Ta8AlGaGe2 (P422) was studied in r2SCAN, where its lattice parameter a equals 6.270 Å, its unit-cell parameter c equals 5.123 Å, its density equals 13.93 g/cm³, its average distance from each atom to its closest neighbor equals 2.638 Å and its avg. distance from Ta to its 15 NNs equals 3.063 Å.

In the lab, HgS (F-43m) shows a = 5.85 Å (cF8) and a density of 7.712 g/cm³ (metacinnabar, X-ray). Within PBEsol, beta-HgS (F-43m) is found to have a lattice parameter a of 5.889 Å, a density of 7.566 g/cm³, an average distance from each atom to its closest neighbor of 2.550 Å, a shortest Hg nearest-neighbour distance of 2.550 Å and a distance from Hg to its farthest first-shell neighbor of 2.550 Å.

TaNb5S6 (P-31m) (ε_biax = +1% in the (0001) plane) was studied in r2SCAN, where its lattice parameter a equals 5.753 Å, its unit-cell parameter c equals 6.590 Å, its density equals 7.367 g/cm³, its average distance from each atom to its closest neighbor equals 2.522 Å, its shortest Nb nearest-neighbour distance equals 2.525 Å and its distance from Nb to its farthest first-shell neighbor equals 2.536 Å.

Within r2SCAN, B2PSb (R3m) is found to have a lattice parameter a of 3.469 Å, a unit-cell parameter c of 17.08 Å, a density of 4.880 g/cm³ and an average distance from each atom to its closest neighbor of 2.033 Å.

Al5P2As2Bi (R3m) was studied in r2SCAN, where its lattice parameter a equals 4.041 Å, its unit-cell parameter c equals 49.83 Å, its density equals 3.928 g/cm³, its average distance from each atom to its closest neighbor equals 2.438 Å, its shortest Al nearest-neighbour distance equals 2.367 Å and its distance from Al to its farthest first-shell neighbor equals 2.716 Å.

Rb2AuCl (Cmcm) (ε_[010] = +1.2%, uniaxial) was studied in HSE06, where its lattice parameter a equals 4.771 Å, its lattice parameter b equals 26.63 Å, its unit-cell parameter c equals 4.818 Å, its density equals 4.375 g/cm³, its average distance from each atom to its closest neighbor equals 3.221 Å and its shortest Au nearest-neighbour distance equals 3.003 Å.

When AlP (F-43m) is measured, the density is 2.424 g/cm³. aluminium phosphide (AlP) (P4_2/mnm) was studied in HSE06, where its lattice parameter a equals 6.646 Å, its unit-cell parameter c equals 3.894 Å, its density equals 2.238 g/cm³ and its average distance from each atom to its closest neighbor equals 2.355 Å.

Within r2SCAN, Mg6Hf2ZrIn3 (C2/m) (under an applied pressure of 8 GPa) is found to have a lattice parameter a of 10.53 Å, a lattice parameter b of 5.960 Å, a unit-cell parameter c of 7.373 Å, a density of 6.737 g/cm³, an average distance from each atom to its closest neighbor of 2.978 Å and a shortest Hf nearest-neighbour distance of 2.976 Å.

Within r2SCAN, SnSi3 (P-4m2) is found to have a lattice parameter a of 4.034 Å, a unit-cell parameter c of 5.758 Å, a density of 3.596 g/cm³ and an average distance from each atom to its closest neighbor of 2.440 Å.

In experiments on MgTe (wurtzite, P63mc), the density is 3.86 g/cm³ (calculated density). MgTe (R3m) was studied in HSE06, where its lattice parameter a equals 7.923 Å, its lattice parameter b equals 4.575 Å, its unit-cell parameter c equals 11.48 Å, its density equals 3.736 g/cm³, its average distance from each atom to its closest neighbor equals 2.798 Å and its avg. distance from Mg to its 4 NNs equals 2.799 Å.

Within r2SCAN, ScInW2O8 (P-3m1) (under an applied pressure of 4 GPa) is found to have a lattice parameter a of 5.754 Å, a unit-cell parameter c of 6.907 Å, a density of 5.497 g/cm³, an average distance from each atom to its closest neighbor of 1.872 Å, a shortest O nearest-neighbour distance of 1.740 Å and a distance from O to its farthest first-shell neighbor of 1.782 Å.

CaRu2As2 (I4/mmm) was studied in r2SCAN, where its lattice parameter a equals 4.180 Å, its unit-cell parameter c equals 10.36 Å, its density equals 7.196 g/cm³ and its average distance from each atom to its closest neighbor equals 2.583 Å.

Experiment gives InP (P63mc) a = 4.142, c = 6.801 Å (nanostructure, X-ray diffraction). Experiment gives InP (cubic -43m, F-43m) a density of 4787 kg/m³, or 4.787 g/cm³. WZ indium(III) phosphide was studied in HSE06, where its lattice parameter a equals 4.167 Å, its unit-cell parameter c equals 6.834 Å, its density equals 4.712 g/cm³, its average distance from each atom to its closest neighbor equals 2.553 Å, its shortest In nearest-neighbour distance equals 2.553 Å and its distance from In to its farthest first-shell neighbor equals 2.561 Å.

Experiment gives PdSb2 (pyrite, Pa-3) a density of 8.625 g/cm³ (298 K). palladium diantimonide (PdSb2) (Pnnm) was studied in r2SCAN, where its lattice parameter a equals 5.372 Å, its lattice parameter b equals 6.578 Å, its unit-cell parameter c equals 4.066 Å, its density equals 8.089 g/cm³ and its average distance from each atom to its closest neighbor equals 2.665 Å.

Measurements on TiSi (FeB type, Pnma) find a density of 4.34 g/cm³. titanium monosilicide (TiSi) (P2_1/m) was studied in r2SCAN, where its lattice parameter a equals 3.510 Å, its lattice parameter b equals 3.594 Å, its unit-cell parameter c equals 4.996 Å, its density equals 4.275 g/cm³, its average distance from each atom to its closest neighbor equals 2.465 Å and its avg. distance from Si to its 9 NNs equals 2.568 Å.

Within r2SCAN, ScAl3N4 (Pm) is found to have a lattice parameter a of 5.043 Å, a lattice parameter b of 3.202 Å, a unit-cell parameter c of 5.609 Å, a density of 3.336 g/cm³, an average distance from each atom to its closest neighbor of 1.903 Å and a ∠(a, c) of the conventional cell of 90.32 °.